Simulation summary

In the lab, CaC2 (P-1) shows a volume of 16.32 Å³/atom (diffraction).
Task: estimate the B3LYP result for CaC2-I (I4/mmm).
Answer: volume 16 Å³/atom

Task: estimate the r2SCAN meta-GGA result for Zr3Fe4Si4 (Immm).
Answer: energy of formation -0.6 eV/atom

Task: estimate the r2SCAN meta-GGA result for Na_{i} in Mg2Pt6B (P4/mmm).
Answer: binding energy of one added Na atom -1.98 eV, voltage for one added Na atom -1.98 V, volume that one added Na atom takes up 17.6 Å³ and change of the cell's net moment with one Na atom added 0.00 μB

Task: estimate the r2SCAN meta-GGA result for Ag2CdZn3Ga2S8 (P1).
Answer: electronic permittivity by r2SCAN 5.74

Task: estimate the the study of doping limits (r2SCAN, against HSE06's band edges) result for tetragonal yttrium pyrogermanate.
Answer: p-type doping limit above the valence-band top 1.93 eV and n-type doping limit below the conduction-band bottom 0.97 eV

Measurements on Re (P63/mmc) find a bulk modulus of 366.9 GPa (single crystal, 298 K, Reuss value from single-crystal elastic constants).
Q: What does r2SCAN meta-GGA give for face-centered cubic rhenium?
A: The bulk modulus is 388 GPa.

Task: estimate the r2SCAN meta-GGA result for neutral V_{Zn} in CdZn4Te5 (I-4).
Answer: change of the net moment by a vacancy 0.00 μB

Task: estimate the r2SCAN meta-GGA result for RbSbSe2 (P-1).
Answer: net moment 0.0 μB/atom

Task: estimate the r2SCAN meta-GGA result for Ba2LaPaO6 (Fm-3m).
Answer: calculated band gap 3.8 eV

Q: What does r2SCAN+rVV10 give for Sc4ZrO (C2/c)?
A: The calculated band gap is 0.0 eV.

Q: What does an optimally tuned hybrid (PBE-based) give for Ba2Cu2O3 (C2/m)?
A: The tuned share of exact exchange at short range is 27.9 % and the spread of the Wannier function that it's tuned on is 1.69 Å².

Q: What does r2SCAN meta-GGA give for Sr4Ag3In (Pmm2)?
A: The bulk modulus is 29 GPa.

Task: estimate the r2SCAN meta-GGA result for LiY2Si2 (P4/mbm).
Answer: density 3.71 g/cm³, energy above competing phases 53 meV/atom, cohesive energy 4.54 eV/atom and states at Fermi level 0.53 per eV per atom

Q: What does r2SCAN meta-GGA give for the (0001) surface plane of Pd2Au7 (P-31m)?
A: The adsorption energy of OH by r2SCAN is 1.29 eV, the adsorption energy of OOH by r2SCAN is 4.61 eV and the adsorption energy of OH less that of OOH by r2SCAN is -3.328 eV.

Task: estimate the DD-RSH-CAM with spin-orbit coupling result for In4SeS5 (Imma).
Answer: calculated excess of the least direct gap over the band gap by DD-RSH-CAM 0.08 eV

Q: What does r2SCAN meta-GGA give for Rb2NiAs2 (Cmcm)?
A: The energy of formation is -0.5 eV/atom.